Computed values

crystal & space group & system & expt. & theory & result \\
\hline
yttrium tantalum oxide YTaO4 & #115 & under 5 GPa pressure & YTaO4 (P2/c) at ambient pressure: volume = 12.25 Å³/atom (diffraction) & SevenNet-0 (machine-learned potential) & volume 11.3 Å³/atom \\
barium lanthanum iron oxide BaLaFe4O7 & #82 & - & - & TASK & theoretical band gap 0.00 eV \\
copper cobalt oxide Cu2CoO3 & #59 & - & - & DFT-PBEsol & magnetic moment 0.43 μB/atom \\
La4MoSbSe2 & #10 & - & - & SevenNet-l3i5 (machine-learned potential) & volume 30.9 Å³/atom \\